Benchmark for C6H18N2O6P2 (P21/c)

Volume: calculated: r2SCAN+rVV10 8.09 Å³/atom | lab: 8.35 Å³/atom (110 K, diffraction)